Calculated properties

According to MACE-MPA-0 (machine-learned potential), Al2Au3Pd3 (space group R-3m, No. 166) (remark: without LO-TO splitting) has a top optical phonon of 270 cm⁻¹.

At the DFT (PBE) level, Al3La2O9Y (space group P4/mmm, No. 123) (under biaxial strain of +0.75% in the (001) plane) shows a mean electron mass of 0.56 electron masses.

At the PET-OMat-S (machine-learned potential) level, antiperovskite Ca3NSb (uniaxially strained by -2% along [110]) shows a volume of 22.8 Å³ per atom. Experimentally, unstrained Ca3NSb (Pm-3m) has a volume of 22.87 Å³/atom (diffraction).

At the PBE+D3(BJ) level, Bi2Te (space group P-3m1, No. 164) (at the lattice parameters of Bi2Se) shows a density of states within about 0.4 eV of the Fermi level of 0.423 states/eV per atom.

According to DFT (PBEsol), PdAuSn8 (space group C222) (+1.6% uniaxial strain along [010], other dimensions held) has a mean distance to the nearest neighbour of 2.804 Å, a shortest distance from Au to its first shell of neighbours of 2.865 Å and a longest distance from Au to its first shell of neighbours of 2.898 Å.

According to PBE+U, Li3Mn2Ni5O12 (space group C2, No. 5) has a volume of 9.5 Å³ per atom.

According to SevenNet-l3i5 (machine-learned potential), TaWMo2C4 (space group P-6m2) has an energy of formation of 0.01 eV per atom.

At the revPBE level, CuAu-ordered AsGa2Sb ((001) biaxial strain, ε_∥ = +3%, ε_⊥ = 0) shows a calculated band gap of 0.00 eV. When unstrained GaAs0.5Sb0.5 (alloy, F-43m) is measured, the band gap is 0.81 eV.

At the DFT (PBE) level, CuAl2-type NiTa2 shows a lattice constant a of 6.231 Å, a lattice constant c of 4.863 Å, a density of 14.79 g/cm³ and a mean distance to the nearest neighbour of 2.572 Å. In the lab, it shows a = 6.197, c = 4.86 Å (diffraction).

According to DFT (PBE), Co3Fe2Ni3 (space group Pmmm, No. 47) (uniaxially strained by -2.4% along [100]) has a density of states within about 0.2 eV of the Fermi level of 0.839 states/eV per atom, a spin polarisation near the Fermi level of -62.79 %, a largest spin moment on one atom of 2.705 μB, an energy relative to the unstrained cell of 2.552 meV/atom and a uniaxial stress, positive in tension of -2.906 GPa.

According to DFT (PBEsol), BaO4Se (space group F-43m, No. 216) has a volume of 18.2 Å³ per atom. As measured, BaO4Se (Pnma) has a volume of 15.65 Å³/atom (diffraction).

At the PBEsol+D3(BJ) level, I2Mg (space group R-3m, No. 166) ((0001) biaxial strain, ε_∥ = +3%, ε_⊥ = 0) shows an energy relative to the unstrained cell of 11.83 meV/atom and a mean in-plane stress, positive in tension of 1.847 GPa.

At the DFT (PBE) level, CoHfNiSi2 (space group I-4m2, No. 119) shows a density of states at the Fermi level of 0.631 states/eV per atom, a spin polarisation near the Fermi level of 6.48 % and a largest spin moment on one atom of 0.405 μB.

According to HSE03, 4H-MnO3Sr (remark: not the ground state) has a calculated band gap of 2.26 eV. Experiment gives MnO3Sr (4H hexagonal perovskite, P63/mmc) a band gap of 2.5 eV (film, UV-Vis transmission).

According to DFT (PBE), HfSiC2 (space group P3m1) (+0.75% shear strain between [1-100] and [0001]) has an energy relative to the unstrained cell of 0.038 meV/atom and a shear stress of 0.121 GPa.

According to DFT (PBE), HfMgZr2 (space group Pmm2, No. 25) has a density of states within about 0.2 eV of the Fermi level of 1.122 states/eV per atom.

According to DFT (PBEsol), Br3In (space group P-3m1, No. 164) (at p = 12 GPa) has a lattice constant a of 4.630 Å, a lattice constant c of 5.269 Å, a density of 6.018 g/cm³, a mean distance to the nearest neighbour of 2.715 Å and a mean distance from the Br site to its first shell of neighbours of 3.012 Å. Experiment gives Br3In (C2/m) at ambient pressure a density of 4.74 g/cm³ (298 K).

According to PET-OMat-S (machine-learned potential), Al2PAs (space group R3m) has a lowest optical phonon at the zone centre (negative if imaginary) of 86.37 cm⁻¹.

According to GW (G0W0 from PBE), cubic perovskite CsF3Mg ((001) biaxial strain, ε_∥ = +2.4%, ε_⊥ = 0) has a calculated band gap of 10.15 eV.

At the DFT (r2SCAN) level, NiSiV (space group F-43m, No. 216) shows a net moment of 0.33 μB per atom.

At the DFT (PBE) level, high-temperature clinoenstatite (MgO3Si) (uniaxially strained by +1% along [100]) shows a volume of 11.2 Å³ per atom. As measured, unstrained MgO3Si (Pbca) has a volume of 10.39 Å³/atom (diffraction).

At the DFT (PBE) level, Al3As5In2 (space group C2, No. 5) (under biaxial strain of +2% in the (001) plane) shows a volume of 26.3 Å³ per atom.

According to hybrid DFT (HSE06), O3PbTi (space group Amm2, No. 38) has a calculated smallest direct gap of 3.716 eV.

At the GFN1-xTB (tight binding) level, CN4Ti4V (space group R3m, No. 160) shows a volume of 8.9 Å³ per atom.